DFT results

Within HSEsol, a (010) slab of Ca2 Se4 Sn1 (Pbam) (d_slab = 11.7 Å) is found to have a calculated smallest direct gap of 1.461 eV. A (100) slab of Ag2 B1 In1 S4 (I-4) (d_slab = 5.5 Å) was studied in HSE06 hybrid DFT, where its calculated smallest direct gap equals 2.129 eV. A 2D form of Cl2 Pt1 S2 (C2/m) (4 monolayers) was studied in HSE06+D3, where its calculated smallest direct gap equals 1.390 eV. Ca2 Cd1 I6 (C2/m) was studied in HSE06+D3, where its calculated smallest direct gap equals 3.525 eV. When bulk BiSb3Te6 (alloy, R-3m) is measured, the band gap is 0.17 eV (FTIR absorption edge). Within DFT (PBEsol), the (010) surface of BiSb3Te6 (P21/m) (4.3 Å film) is found to have a calculated smallest direct gap of 1.022 eV. ordered Ga0.25Al0.75As0.75Sb0.25 (P3m1) was studied in MS-PBEl, where its calculated smallest direct gap equals 0.431 eV. RbNaO (P4/nmm) was studied in HSE06 hybrid DFT, where its calculated smallest direct gap equals 3.715 eV. A (110) slab of Ba1 F6 Si1 (Fm-3m) (d_slab = 9.0 Å) was studied in HSE12+SOC, where its calculated smallest direct gap equals 7.276 eV. Fr1 Lu1 Se2 (R-3m) was studied in r2SCAN meta-GGA, where its calculated smallest direct gap equals 2.413 eV. Within r2SCAN meta-GGA, a (11-20) film of HfTe (about 7 Å thick, with Se for the outermost Te) (remark: doubtful: the gap is so narrow that the bands may be crossed or inverted) is found to have a calculated smallest direct gap of 0.297 eV. A (11-20) slab of Rb1 S1 Tl1 (P3m1) (d_slab = 10.7 Å) was studied in HSE06 hybrid DFT, where its calculated smallest direct gap equals 2.278 eV. Within r2SCAN meta-GGA, Fr1 Li1 Po1 (P4/nmm) is found to have a calculated smallest direct gap of 1.769 eV. Within DFT (PBEsol), the (11-20) surface of Ba2PI (R-3m) (9.4 Å film) is found to have a calculated smallest direct gap of 1.305 eV. Within HSEsol, a (010) slab of Mg1 Sn1 Sr1 (Pnma) (d_slab = 7.3 Å) is found to have a calculated smallest direct gap of 0.409 eV. Within r2SCAN meta-GGA, a (100) slab of Be1 Te4 Zn3 (I-42m) (d_slab = 14.9 Å) is found to have a calculated smallest direct gap of 1.378 eV. The (110) surface of Y2Sc2AlN5 (C2/m) (12.1 Å film) was studied in HISS, where its calculated smallest direct gap equals 1.657 eV. ordered Ga0.4Al0.6P (C2) was studied in HSE03, where its calculated smallest direct gap equals 2.638 eV. A (100) slab of ordered In0.6Ga0.4P0.2Sb0.8 (Imm2) (d_slab = 8.8 Å) was studied in HSE06 hybrid DFT, where its calculated smallest direct gap equals 1.069 eV. Ag2 O6 Te1 Zn2 (C2/m) was studied in N12-SX, where its calculated smallest direct gap equals 2.236 eV. A (11-20) slab of Ca1 H1 P1 Zn1 (P63mc) (d_slab = 6.0 Å) was studied in HSE06 hybrid DFT, where its calculated smallest direct gap equals 2.161 eV. Within r2SCAN meta-GGA, a slab cut parallel to the (11-20) plane of Rb2 S4 Sc1 Y1 (thickness ≈ 8 Å, K substituted for the outermost Rb) is found to have a calculated smallest direct gap of 2.520 eV. Within DFT (PBEsol), the (001) surface of KBr3 (P-1) (21.0 Å film) is found to have a calculated smallest direct gap of 1.710 eV. Within HSE06 hybrid DFT, SrThCl6 (R-3) is found to have a calculated smallest direct gap of 6.732 eV. In experiments on bulk TaNO (P21/c), the smallest direct gap is 2.67 eV (powder, optical). A (100) slab of beta-TaNO (d_slab = 9.8 Å) was studied in HSE06 hybrid DFT, where its calculated smallest direct gap equals 2.735 eV.